Simulation summary

compound, space group, case, observed, theory, calculated min. direct gap [eV]
(11-20) Al2AsSb surface, "R3m, rhombohedral", 6.3 Å film, -, HSE06, 0.717
BiSbSeTe2, "R3m, rhombohedral", "2D sheet, 3 layers", -, HSE06@PBE, 0.503
Nb2O5, "Pmmn, orthorhombic", -, "Nb2O5 (orthorhombic, Pbam): band gap = 3.5 eV", BLYP, 2.953
(1 0 0) Al2InPAs2 surface, "Imm2, orthorhombic", 4.1 Å film, -, PBE+D3(BJ), 2.006
(11-20) wurtzite GaP surface, -, 7.6 Å film, "GaP (P63mc): band gap = 2.19 eV (nanostructure, film, 10 K, photoluminescence excitation)", HSE06@PBE, 2.569
BiAgPCl, "R3m, rhombohedral", -, -, r²SCAN+D4, 1.526
TiHfO4, -, "film, in (001) orientation,, about 7 Å thick (on the ordered crystal's own axes), with Se for the outermost O", -, HSE06, 2.272
Y2Se3, "R-3m, rhombohedral", "2D sheet, 3 layers", -, HSE03, 2.877